First-principles data

At the DFT (PBE) level, the (110) facet of chalcopyrite CuGaSe2 (4.0 Å thick layer) shows an E_vac − E_CBM of 3.42 eV. Measurements on CuGaSe2 (I-42d) find an electron affinity of 4 eV.

According to DFT (PBE), Vac_Mo^{×} in VMoN2 (P63/mmc) (supercell of 32 atoms) has an average DOS within approximately ±0.4 eV of the Fermi level of 0.491 states/eV per atom.

At the r2SCANh level, N_O (site 7 of 9) in LaYO3 (P3m1) (11.1% N doping) (remark: doubtful: the moment doesn't fit the electron count, so bands are partly filled on this k-mesh) shows a theoretical largest eigenvalue gap in the neighborhood of the Fermi level of 3.699 eV, a theoretical occupied-unoccupied gap of 0.000 eV, a net magnetic moment of the simulation cell (spin only) of 0.500 μ_B and a maximum atom-resolved spin moment of 0.337 μ_B.

At the DFT (PBE) level, Hg_Cu in ordered CuAl0.5Ga0.5O2 (P-3m1) (1 of 8 replaced) shows an energy of substitution of 1.86 eV.

According to r2SCAN+D3(BJ), ordered SnS1.5Te0.5 (P3m1) (remark: doubtful) has an average DOS within approximately ±0.4 eV of the Fermi level of 0.194 states/eV per atom.

According to DFT (PBE), Mn2B (I4/mcm) (remark: doubtful) has a V/N of 8.8 Å3/atom. As measured, Mn2B (I4/mcm) has a volume of 9.29 Å³/atom (diffraction).

At the HSE06@PBE level, a sheet of Sb2Se3 (Pnma) (4 layers) shows a theoretical minimum direct band gap of 1.310 eV. Experiment gives bulk Sb2Se3 (orthorhombic, Pnma) a smallest direct gap of 1.17 eV (298 K).

At the rev-vdW-DF2 level, V_Pt^{×} in PtSSe (P21/m) (vs. pure elements, 24 atoms/cell) (remark: doubtful: it includes the strain energy of another functional's geometry) shows an E_f of 2.55 eV.

According to rev-vdW-DF2, a neutral Nb-on-Ru antisite (14-fold site) in NbRu3Al2 (Cmmm) (24-atom cell, from the pure elements) (remark: doubtful: it includes the strain energy of another functional's geometry) has an E_f of 1.70 eV.

At the r2SCAN+D3(BJ) level, a 2D sheet of MoSSe (P3m1) (number of layers: 2) shows an E_vac − E_CBM of 4.59 eV.

According to DFT (LDA), a 2D sheet of GaTe (R3m) (number of layers: 1) has an E_vac − E_CBM of 4.12 eV.

At the DFT (r2SCAN) level, Au2PdSn3 (P-3m1) shows an average DOS within approximately ±0.4 eV of the Fermi level of 0.357 states/eV per atom.

At the r2SCANh level, zircon-type LuVO4 (I41/amd) shows a theoretical band gap Eg of 4.18 eV. Experimentally, it has a band gap of 3.76 eV (optical absorption).

At the DFT (PBEsol) level, Zn substituting for Ni in Fe3CoNi2 (P4/mmm) (12.5% Zn) shows a unit cell dimension a of 2.466 Å, a length of lattice vector c of 10.66 Å, an average of the 12 shortest interatomic distances from the doping site of 2.508 Å and a change in average atomic volume of 0.305 %.

At the DFT (PBEsol) level, a thin film exposing the (10-10) face of ZrN (approximately 8 Å thick, with Hf on the outermost Zr sites) shows an average DOS within approximately ±0.2 eV of the Fermi level of 0.387 states/eV per atom.

According to EAM (force field), the (0001) facet of 4H-Cu (P63/mmc) (6.3 Å thick layer) has a surface formation energy of 1.17 J/m^2. Measurements on Cu (Fm-3m) find a mean surface energy of 1.6 J/m² (solid just below melting point, approximate).

At the PBE+D3 level, a 2D sheet of BiSbTe3 (Cm) (number of layers: 1) (remark: doubtful: it includes the strain energy of another functional's geometry) shows a formation energy from the elements of -0.11 eV atom⁻¹.

According to SevenNet-0+D3(BJ) (machine-learned potential), the (10-10) surface of wurtzite AlN (P63mc) (8.1 Å film) has a surface formation energy of 2.53 J/m^2.

At the PBE+D3 level, a neutral Al vacancy (site 2 of 4) in InAlP2 (R3m) (48-atom cell, from the pure elements) (remark: doubtful: it includes the strain energy of another functional's geometry) shows an E_f of 4.96 eV.

According to MACE-MPA-0 (machine-learned potential), the (11-20) surface of In2AlSb2As (P3m1) (8.9 Å film) has a surface formation energy of 0.42 J/m^2.

According to DFT (LDA), the (100) surface of PdNiGe2 (Pmn21) (7.0 Å film) has an electron work function of 4.80 eV.

According to DFT (PBEsol), ordered Ba0.5Sr0.5Hf0.5Ti0.5O3 (Pmmm) has a theoretical band gap Eg of 2.33 eV.

According to PET-MAD-S 1.6+D3(BJ) (machine-learned potential), ordered Zn0.75Cd0.25Cl1.5Br0.5 (P3m1) has a V/N of 22.8 Å3/atom.

At the PBE+D3(BJ) level, V_Zn^{×} in ordered Cd0.75Zn0.25S0.5Se0.5 (P1) (supercell of 32 atoms) (remark: doubtful: the moment doesn't fit the electron count, so bands are partly filled on this k-mesh) shows a theoretical largest eigenvalue gap in the neighborhood of the Fermi level of 0.989 eV and a theoretical occupied-unoccupied gap of 0.000 eV.

At the DFT (PBEsol) level, TiTa2NbC4 (Cmmm) shows an average DOS within approximately ±0.4 eV of the Fermi level of 0.312 states/eV per atom.

According to DFT (PBEsol), a thin film exposing the (11-20) face of SrGaAl (approximately 11 Å thick, with In on the outermost Al sites) has an electron work function of 3.84 eV.

At the PBE+D3 level, Ag2LiCl2Br (P3m1) shows a theoretical minimum direct band gap of 1.841 eV.

At the DFT (PBE) level, the (010) facet of MgV2O6 (C2/m) (3.5 Å thick layer) shows a theoretical band gap Eg of 2.44 eV.

At the DFT (r2SCAN) level, the (110) facet of Nb2TaCN2 (I4mm) (8.8 Å thick layer) shows an electron work function of 3.25 eV.

According to r2SCAN+rVV10, the (11-20) facet of ordered Mg0.5Zn0.5O (P3m1) (9.9 Å thick layer) (remark: doubtful: it includes the strain energy of another functional's geometry) has a surface formation energy of 1.46 J/m^2.

According to PBE+D3(BJ), ordered MgI1.25Br0.75 (Cm) has an incompressibility of 18 GPa.

At the r2SCAN+rVV10 level, a 2D sheet of HfSnTe3S (Pm) (number of layers: 1) (remark: doubtful) shows an average DOS within approximately ±0.2 eV of the Fermi level of 0.204 states/eV per atom.